DFT (PBEsol) predicts that zinc-blende AlP in F-43m, No. 216 (+2% axial strain in the [111] direction) has an atomic volume of 20.8 Å³/atom.

In the lab, CdTe (F-43m) shows an electron mobility of 1050 cm²/(V s) (300 K, undoped) and a hole mobility of 100 cm²/(V s) (300 K, undoped). PBEsol on HSE06 bands + SOC gives zinc-blende CdTe in F-43m a directionally averaged electron mobility at 300 K of 1291 cm²/(V s) and a hole mobility μh at 300 K (averaged over directions) of 102.8 cm²/(V s).

In the lab, AlN (P63mc) shows a band gap of 6.28 eV (wurtzite, 300 K). WC predicts that wurtzite AlN in P6₃mc, No. 186 has a computed minimum direct band gap of 4.129 eV.

optB88-vdW predicts that NiAs-type PtSn in P6₃/mmc, No. 194 (-2.4% equibiaxial strain in (0001)) has an average DOS within approximately ±0.2 eV of the Fermi level of 0.437 states/eV per atom, a mean Fermi speed of 8.144 10⁵ m/s, a strain energy of 18.32 meV/atom and an average of the two in-plane principal stresses (tension taken as positive) of -5.814 GPa.

In the lab, unstrained Pd (Fm-3m) shows a plasma energy of 6.5 eV (crystalline, Drude range up to 0.16 eV, damping 0.16 eV, optical) and a plasma energy of 6.5 eV (crystalline, Drude fit). DFT-LDA predicts that fcc Pd (under biaxial strain of +2.25% in the (001) plane, other dimensions fixed) has an average DOS within approximately ±0.2 eV of the Fermi level of 2.240 states/eV per atom, a mean Fermi speed of 2.823 10⁵ m/s, a direction-averaged ωp of 7.167 eV, an ab-plane unscreened plasma frequency of 7.157 eV, a free-carrier plasma energy in the c direction of 7.185 eV and a direction-averaged ρλ of 4.145 10⁻¹⁶ Ω m².

DFT-LDA gives cubic CdPb₃ in Pm-3m, No. 221 (remark: doubtful: it includes the strain energy of another functional's geometry) an alloy formation energy referenced to the Fm-3m phases of lead and cadmium of 50.49 meV/atom.

Experimentally, Mo (Im-3m) has a volume of 15.59 Å³/atom (diffraction). DFT (PBE) gives bcc Mo an atomic volume of 15.8 Å³/atom.

DFT (PBE) predicts that rhombohedral NaNSiO in R3m, No. 160 has an atomic volume of 17.5 Å³/atom.

r2SCAN meta-GGA predicts that trigonal Ga₂BP₃ in P3m1, No. 156 has an atomic volume of 17.6 Å³/atom.

DFT (PBEsol) predicts that LaIrSi3 in I4mm has a bulk modulus of 134 GPa.

PET-OMat-S (machine-learned potential) predicts that tetragonal RuIrCuAg in P4mm, No. 99 (remark: without LO-TO splitting) has a highest phonon wavenumber at q = 0 (without LO–TO splitting) of 237 cm^-1.

DFT (PBEsol) gives TiAgNiAl in P4mm an average DOS within approximately ±0.2 eV of the Fermi level of 0.891 states/eV per atom, a mean Fermi speed of 3.555 10⁵ m/s, a spin polarisation of the electronic states near the Fermi level of 2.55 %, a largest on-site spin moment of 0.256 μB, a direction-averaged ωp of 5.272 eV and an ab-plane unscreened plasma frequency of 5.754 eV.

PET-OMAD-S (machine-learned potential) predicts that tetragonal ordered Cs₀.₅Rb₀.₅Cl in P4/mmm, No. 123 has a speed of sound (shear waves, polycrystal) of 1.522 km s⁻¹ and a Debye characteristic temperature from elastic data of 149.9 K.

DFT (PBEsol) predicts that tetragonal TaW in P4/nmm, No. 129 has an atomic volume of 16.6 Å³/atom.

DFT (PBEsol) predicts that rhombohedral ordered Ga₀.₅Al₀.₅N in R3m, No. 160 has a computed minimum direct band gap of 2.665 eV.

r2SCAN meta-GGA predicts that cubic Ni₂AgSi in Fm-3m, No. 225 has a formation energy of -0.04 eV/atom.

MS2 predicts that fluorite CdF₂ (+2.4% equibiaxial strain in (001)) (remark: doubtful) has a harmonic average of the effective mass of holes over crystal directions of 2.682 m_e.

r2SCAN meta-GGA predicts that trigonal AgCuAl₂ in P3m1, No. 156 has an atomic volume of 15.1 Å³/atom.

Experimentally, Mg3As2 (Pn-3m) has a volume of 22.70 Å³/atom (diffraction). DFT (PBEsol) predicts that trigonal Mg₃As₂ has an atomic volume of 21.0 Å³/atom.

r2SCAN meta-GGA gives rhombohedral PtCoO₂ in R-3m, No. 166 (under biaxial strain of +4.5% in the (0001) plane, other dimensions fixed) (remark: doubtful) a free-carrier plasma energy in the c direction of 0.131 eV and a bulk resistivity × MFP, c direction of 28500 10⁻¹⁶ Ω m².

Experimentally, CuI (F-43m) has a volume of 29.08 Å³/atom (diffraction). r2SCAN meta-GGA gives γ-CuI in F-43m, No. 216 an atomic volume of 27.3 Å³/atom.

r²SCAN+D3(BJ) predicts that trigonal GeSSe in P3m1, No. 156 ([0001] axis strained by -1.5%, remaining dimensions unchanged) has a strain energy of 0.702 meV/atom and a σ (uniaxial, tension positive) of -0.544 GPa.

PET-OMAD-S (machine-learned potential) predicts that trigonal InGaAsP₃ in P3m1, No. 156 has an isotropic shear modulus μ (Hill approximation) of 22.02 GPa, a modulus of elasticity (Hill average) of 59.08 GPa, an elastic stiffness coefficient c11 of 102.5 GPa, an elastic stiffness coefficient c12 of 66.62 GPa, an elastic stiffness coefficient c13 of 35.54 GPa and an elastic stiffness coefficient c33 of 87.93 GPa.

DFT-LDA predicts that zinc-blende InP (+1% axial strain in the [111] direction) has a strain energy of 0.870 meV/atom and a σ (uniaxial, tension positive) of 1.118 GPa.

DFT (PBEsol) predicts that AlB2-type TiB2 in P6/mmm (+2% biaxial strain in the (0001) plane, other dimensions held) has a bulk resistivity × MFP, c direction of 27.15 10⁻¹⁶ Ω m², a strain energy of 14.94 meV/atom and an average of the two in-plane principal stresses (tension taken as positive) of 13.68 GPa.

DFT-LDA predicts that TaO in Pm-3m has an average DOS within approximately ±0.2 eV of the Fermi level of 0.302 states/eV per atom.

PET-MAD-S 1.6 (machine-learned potential) predicts that cubic AuCuIn in F-43m, No. 216 has a lowest Γ-point phonon frequency excluding acoustic modes (imaginary reported as negative) of 105.6 cm^-1.

DFT (PBEsol) predicts that Li2CN2 in I4/mmm has a computed energy gap of 3.65 eV.

When InN (P63mc) is measured, the band gap is 0.68 eV (300 K, direct). r²SCAN+rVV10 gives wurtzite InN (remark: doubtful: so small a gap may close between the k-points) a computed energy gap of 0.06 eV.

HSEsol gives scheelite-type NaO₄I a computed minimum direct band gap of 3.821 eV.

In the lab, ZrC (Fm-3m) at ambient pressure shows a density of 6.51 g/cm³. In the lab, ZrC (cubic, Fm-3m) at ambient pressure shows a = 4.696 Å (298 K). DFT (PBEsol) predicts that rock-salt ZrC in Fm-3m, No. 225 (pressure: 2 GPa) has an a-axis length of 4.656 Å, a ρ of 6.792 g/cm3, a mean distance to the closest neighbouring atom of 2.328 Å, a smallest first-neighbour distance of carbon of 2.328 Å, a longest C–neighbour distance in the first coordination sphere of 2.328 Å and a volume strain εV of -0.825 %.

When Ca (Fm-3m) is measured, the shear modulus is 7.38 GPa, the Young's modulus is 20 GPa (fcc), the C11 is 27 GPa, the C12 is 18 GPa and the C44 is 16.3 GPa (inelastic neutron scattering). DFT (PBEsol) predicts that alpha-Ca has an average DOS within approximately ±0.4 eV of the Fermi level of 1.168 states/eV per atom, an isotropic shear modulus μ (Hill approximation) of 8.30 GPa, a modulus of elasticity (Hill average) of 21.58 GPa, an elastic stiffness coefficient c11 of 22.86 GPa, an elastic stiffness coefficient c12 of 15.53 GPa and an elastic stiffness coefficient c44 of 14.21 GPa.